delafossite AgGaO2 in R-3m, Te incorporated on the Ga sublattice, substituted fraction x = 1/13 by PBEsol → calculated widest gap in the density of states around EF 0.975 eV, calculated energy of the lowest unoccupied state relative to the highest occupied state 0.000 eV [experiment: undoped AgGaO2 (α, delafossite, R-3m): band gap = 2.38 eV]
Fe-Co-Pt-Ni compound Fe3Co2Pt7Ni2 in P4/mmm by PBEsol → density of states within about 0.4 eV of the Fermi energy 1.103 states/eV per atom, degree of spin polarisation around EF -32.43 %, G_VRH 115.4 GPa, Young's modulus E in the Hill approximation 299.2 GPa, second-order elastic constant C11 455.4 GPa, second-order elastic constant C12 110.5 GPa
TmIn3 in Pm-3m by PBEsol → calculated E_gap 0.0 eV [experiment: band gap = 0 eV (metallic, no gap)]
yttrium copper phosphide YCu3P2 in P-1, neutral Cu interstitial, 24-atom supercell by HSE06 → density of states within about 0.4 eV of the Fermi energy 0.186 states/eV per atom
NiCuAl2 in R3m by EAM (force field) (remark: doubtful: it relaxed to a cell whose proportions differ from the given one's by over 8%) → second-order elastic constant C44 30.78 GPa, Poisson's ratio νH in the Hill approximation 0.336, polycrystalline longitudinal elastic wave velocity vl 4.826 km s⁻¹, aggregate shear-wave velocity VS 2.401 km s⁻¹, Debye temperature derived from elastic moduli 331.9 K
ordered Ta2W0.5Mo2.5 in P4/mmm by HSE06 (remark: doubtful: it includes the strain energy of another functional's geometry) → formation energy from the elements -0.2 eV/atom
La8Sn5Te in I-4, neutral La vacancy (site 1 of 2), 28-atom cell by r2SCAN → density of states within about 0.4 eV of the Fermi energy 0.604 states/eV per atom
Ta-Mo-Rh compound Ta2MoRh9 in P4/mmm, neutral vacant Ta site, 48-atom supercell by PBEsol → density of states within about 0.4 eV of the Fermi energy 0.695 states/eV per atom
BeZn4S3Te2 (11-20) in R3m, 7.9 Å slab by HSE06 → ionisation energy 5.9 eV
RhPtPd2Ga2 in Pmc21, (110) surface, 10.8 Å film by LDA (remark: doubtful: it includes the strain energy of another functional's geometry) → E_surf 2.2 J m-2
AgCd2AlSe4 in I-42m, (100) surface, 12.0 Å film by PBEsol → ionisation energy 5.9 eV
lead cadmium sulfide Pb2CdS3 in Cmcm, (001) surface, 11.7 Å slab by MS1 → ionisation energy 4.6 eV
Sc3Zn4Si2 in P-62m by r2SCAN → bulk elastic modulus 102 GPa
La2PtZn3Ga4 in P-4m2, neutral Zn interstitial, 30-atom cell by r2SCAN → density of states within about 0.4 eV of the Fermi energy 0.344 states/eV per atom
stillwellite-type LaBSiO5 in P31, neutral He interstitial, 24-atom supercell by r2SCAN (remark: doubtful: the cells may differ in a second way, such as a distortion that only some of them made, so their differences needn't come from the stated change) → largest displacement magnitude among host-lattice atoms 0.396 Å
Ni-Ag compound Ni3Ag5 in Cmmm by SevenNet-l3i5 (machine-learned potential) → formation energy from the elements 0.2 eV/atom
KNaGdTaO5 in P4/nmm, F substituting for O (4-fold site), 1 in 20 by PBEsol → lattice parameter a 5.674 Å, lattice parameter c 8.245 Å, mean separation between the doped site and its nearest neighbour (NN) 2.089 Å, ΔV_atom/V_atom 1.546 %
KHBr2 in P63/mmc by r2SCAN → calculated lowest direct bandgap 5.258 eV
Hf-V-Au compound HfVAu4 in P4/mmm, (101) surface, 9.6 Å slab by r2SCAN → average nearest-neighbour interatomic distance 2.772 Å, slab thickness between the outermost nuclei 8.642 Å, shortest interatomic distance 2.695 Å
Sc-Ru-In compound Sc5Ru4In in P4/mmm, (110) surface, 4.5 Å slab by r2SCAN (remark: doubtful) → density of states within about 0.2 eV of the Fermi energy 0.711 states/eV per atom
Sc2Mn2Ga2C in C2/m by r2SCAN → lattice parameter a 10.40 Å, b 3.302 Å, lattice parameter c 7.005 Å, D_calc 5.797 g/cm³, average nearest-neighbour interatomic distance 2.139 Å, β angle of the conventional unit cell 123.3 °
Sc-Zr-Ag compound Sc2Zr2Ag in I4/mmm, neutral vacant Ag site, 25-atom supercell by r2SCAN → average outward displacement of the defect's nearest neighbors -0.006 Å, largest displacement magnitude among host-lattice atoms 0.069 Å
MnFeB2 in Amm2 by HISS → calculated E_gap 0.0 eV
Nb-Mn-Ir-Al compound NbMnIrAl in F-43m by PBEsol → bulk elastic modulus 245 GPa
Hf4GaGeC2 in P-6m2, F substituting for C, 1 in 8 by r2SCAN+SOC → density of states within about 0.4 eV of the Fermi energy 0.333 states/eV per atom
Zr-Ru-Rh compound Zr4RuRh in P4/mmm, neutral Zr on the Rh site, 24-atom supercell, elemental reference states by r2SCAN → energy of formation 2.8 eV
scandium niobium silicide ScNbSi in P4/nmm, neutral vacant Nb site, 24-atom supercell, elemental reference states by LDA (remark: doubtful: it includes the strain energy of another functional's geometry) → energy of formation 2.7 eV
AuBiOSe in P21, Te incorporated on the Se sublattice (site 1 of 2), substituted fraction x = 1/8 by AM05 (remark: doubtful: it includes the strain energy of another functional's geometry) → substitutional energy 0.3 eV
cesium rubidium mercury telluride CsRbHgTe in F-43m, neutral vacant Hg site, 32-atom supercell by r2SCAN → average outward displacement of the defect's nearest neighbors -0.013 Å, largest displacement magnitude among host-lattice atoms 0.035 Å
ZrNbSe2Te2 in C2/m by rVV10 → density of states within about 0.4 eV of the Fermi energy 0.455 states/eV per atom
Sc6CN2, (100)-oriented film, around 14 Å in thickness, indices relative to the ordered structure's axes by HSE06 → WF 2.5 eV
ordered PtGe0.5Si0.5 (100) in Pmc21, 9.1 Å slab by PBEsol → WF 4.9 eV